First-principles data

V₃Pd₄ (P6/mmm, No. 191), neutral O interstitial, supercell of 28 atoms | r²SCAN | electronic density of states near the Fermi level (within about 0.4 eV) 0.773 states/eV per atom
SnPtGe (F4̄3m, No. 216), substitutional As on the Ge site, on 1 of 8 sublattice sites | GGA-PBEsol | electronic density of states near the Fermi level (within about 0.4 eV) 0.444 states/eV per atom
RuAl₂ (Fddd, No. 70), substitutional Tl on the Al site, x_Tl = 6.25% | HSE | calculated largest spacing between adjacent energy levels near the Fermi level 0.557 eV | calculated E_gap (HOMO-LUMO) 0.557 eV; vs measured: undoped RuAl2 (Fddd): band gap 0.3 eV (polycrystal, 95% dense, Arrhenius fit of resistivity above 500 K)
Ni₂Cu (C2/c, No. 15), (001) surface plane, film 10.1 angstroms in thickness | HSEsol (remark: doubtful: the cells may be in different spin or electronic states, so their differences needn't come from the stated change) | work function φ 4.4 eV
Ta₉Nb₂ (C2/m, No. 12) | HSE (remark: doubtful: it includes the strain energy of another functional's geometry) | E_f 0.0 eV per atom
V2MoSi2 (P4/mbm) | r²SCAN | E_f -0.5 eV per atom
Ta5Mo4 (P-3m1), V substituting for Ta (site 3 of 3), 1 in 20 | r²SCAN | substitutional energy 0.2 eV
CoSiGe (F4̄3m, No. 216) | r²SCAN | compression modulus 160 GPa
LuPtAs (P6₃/mmc, No. 194) | r²SCAN | unit-cell parameter a 4.229 Å | c 14.96 Å
TiSiO₄ (F4̄3m, No. 216), neutral Si-on-Ti antisite defect, supercell of 24 atoms | PBE0 | calculated largest spacing between adjacent energy levels near the Fermi level 6.164 eV | calculated E_gap (HOMO-LUMO) 6.164 eV
In2B2PAs3 (Cm), (010) surface, 7.5 Å film | HSE12s | ionization potential (IP) 4.7 eV
NaSrVF6 (P312), neutral H interstitial, 27-atom cell | GGA-PBEsol | M_tot per cell 7 Bohr magnetons | highest spin magnetic moment among all atomic sites 1.992 Bohr magnetons
PdNiF₆ (R3̄, No. 148) | BEEF-vdW | highest spin magnetic moment among all atomic sites 1.595 Bohr magnetons
SrCa₂YPt (P4/mmm, No. 123), neutral Ca-on-Y antisite defect, supercell of 30 atoms | GGA-PBEsol (remark: doubtful: it relaxed to a cell whose proportions differ from the given one's by over 8%) | electronic density of states near the Fermi level (within about 0.4 eV) 0.767 states/eV per atom
CaAu₂GaGe (P4/nmm, No. 129), neutral Ge-site vacancy, supercell of 30 atoms | HISS | electronic density of states near the Fermi level (within about 0.4 eV) 0.345 states/eV per atom
MgYSn₂ (P4/mmm, No. 123), neutral Mg-site vacancy, supercell of 32 atoms | HSE | electronic density of states near the Fermi level (within about 0.4 eV) 0.420 states/eV per atom
Ca₂Ni₂Ga₃ (C2/m, No. 12), (001) surface plane, film 12.3 angstroms in thickness | GGA-PBEsol | work function φ 3.6 eV
CsZnInCl6 (P312), (11-20) surface, 6.5 Å film | HSE | calculated minimum direct energy gap 5.036 eV
BiSeBr (P6₃mc, No. 186), free-standing 2D crystal, 4-layer stack | HSE12 | calculated band gap 1.4 eV; vs measured: bulk BiSeBr (Pnma): optical gap 1.5 eV (light polarised E parallel to c)
Ni₂Mo₃O₈ (P6₃mc, No. 186) | r²SCAN | calculated largest spacing between adjacent energy levels near the Fermi level 1.210 eV | calculated E_gap (HOMO-LUMO) 1.210 eV; vs measured: band gap 1.7 eV (polar hexagonal A2Mo3O8 (kamiokite type), single crystal, optical transmittance)
Li4Rh2AlGa (P-4m2) | WC | calculated band gap 0.0 eV
IrPd₃As₈ (R3̄, No. 148) | GGA-PBEsol | mean atomic volume 18 Å³/atom
CrFe₂AlC (P4/mmm, No. 123) | GGA-PBEsol | electronic density of states near the Fermi level (within about 0.4 eV) 0.860 states/eV per atom | near-EF spin polarization -12.57 % | highest spin magnetic moment among all atomic sites 1.079 Bohr magnetons
TiCr2 (Fd-3m), Ca substituting for Cr, 1 in 16 | r²SCAN | substitutional energy 5.3 eV